formula & symmetry & case & expt. & functional & remark & result \\
\hline
Mg2SnSiN4 & I-4 & - & - & PBEsol & - & conduction-band effective mass 0.25 m0 \\
YCoH6 & R-3m & - & - & SevenNet-l3i5 (machine-learned potential) & without LO-TO splitting & highest optical phonon frequency at Γ 2015 cm^-1 \\
B5N3PAs & Imm2 & at a pressure of 8 GPa & - & r²SCAN & without LO-TO splitting & highest optical phonon frequency at Γ 1066 cm^-1 \\
ordered In0.5Ga0.5At3 & C2 & - & - & vdW-DF-cx & - & hole effective mass (harmonic mean over directions) 0.916 m0 \\
CsPbIrH6 & P3m1 & - & - & RPA@r2SCAN & - & ΔHf -0.1 eV/atom \\
AgPt2Zn2Ga2 & R-3m & - & - & TM & - & density of states within about 0.2 eV of the Fermi energy 0.279 states/eV per atom \\
Zr2GaSi2 & C2/c & - & - & r²SCAN & - & density of states within about 0.2 eV of the Fermi energy 0.456 states/eV per atom \\
NaLiRaSnSe4 & I-4 & +3.6% uniaxial strain parallel to [001] & - & r²SCAN & - & cell parameter a 7.329 angstrom; lattice parameter c 8.953 angstrom; ρ 4.769 g/cm³; mean nearest-neighbor separation 2.706 angstrom; shortest Sn–neighbor distance in the first coordination shell 2.537 angstrom; maximum distance from Sn to its first-shell neighbors 2.537 angstrom \\
Ta5Fe & P4/mmm & +2.4% biaxial strain in the (100) plane & - & HSE06 & - & density of states within about 0.2 eV of the Fermi energy 0.779 states/eV per atom; spin polarization near EF 9.73 %; maximum local spin moment 2.712 Bohr magnetons; elastic strain energy 13.84 meV per atom; average in-plane stress (σxx + σyy)/2 (tensile > 0) 4.209 GPa \\
NaInSiF6 & P312 & - & - & PBEsol & - & conduction-band effective mass 0.91 m0 \\
Fr2RbH3 & I4/mmm & - & - & revTPSS & - & computed smallest direct gap 2.615 eV \\
MgCd4Hg3Te8 & P3m1 & - & - & N12 & doubtful: the gap is so narrow that the bands may be crossed or inverted & computed VBM–CBM gap 0.1 eV \\
Fe3CoPt2 & P4/mmm & - & - & MACE-MPA-0 (machine-learned potential) & - & polycrystalline shear modulus in the Voigt-Reuss-Hill approximation 81.85 GPa; Hill Young's modulus EH 216.3 GPa; elastic stiffness c11 335.3 GPa; elastic stiffness c12 88.92 GPa; elastic stiffness c13 176.2 GPa; elastic stiffness c33 262.8 GPa \\
MgCu2SiS4 & I-42m & - & - & r²SCAN & - & conduction-band effective mass 0.28 m0 \\
Ti8ZnPt3 & C2/m & - & - & SevenNet-l3i5 (machine-learned potential) & - & isotropic aggregate VS 2.033 km/s; θD from elastic constants 271.4 K \\
2H-tungsten diselenide & P63/mmc & at a pressure of 1.5 GPa & WSe2 (P63/mmc) at ambient pressure: volume 20.26 Å³/atom (diffraction) & r2SCAN+rVV10 & - & mean atomic volume 20 Å3/atom \\
Cs2IF & P4/mmm & - & - & PET-OMAD-S (machine-learned potential) & - & mean atomic volume 45 Å3/atom \\
SrAu2Si2 & I4/mmm & - & - & HSE06 & - & ΔHf -0.5 eV/atom \\
CsCuC2 & P4/mmm & - & - & r2SCAN+SOC & - & mean atomic volume 28 Å3/atom \\
Be4ZnSe5 & R3m & - & - & r²SCAN & - & conduction-band effective mass 0.36 m0 \\
AuSe2 & P63/mmc & - & - & PBEsol & - & density of states within about 0.2 eV of the Fermi energy 0.564 states/eV per atom; directionally averaged bare plasma frequency 4.325 eV; ωp (basal plane) 3.401 eV; free-carrier plasma energy in the c direction 5.745 eV; direction-averaged ρλ 14.88 10⁻¹⁶ Ω m²; ab-plane ρ × λ 24.15 10⁻¹⁶ Ω m² \\
cadmium hafnate (CdHfO3) & Cmcm & - & - & DD-r2SCANH & - & computed VBM–CBM gap 5.0 eV \\
Nb2Pd & I4/mcm & -2.4% (001) biaxial strain, out-of-plane dimension fixed & - & optB86b-vdW & - & density of states within about 0.2 eV of the Fermi energy 1.101 states/eV per atom; elastic strain energy 31.41 meV per atom; average in-plane stress (σxx + σyy)/2 (tensile > 0) -12.35 GPa \\
MgZr2Si & P4/mmm & - & - & r²SCAN & - & mean atomic volume 19 Å3/atom \\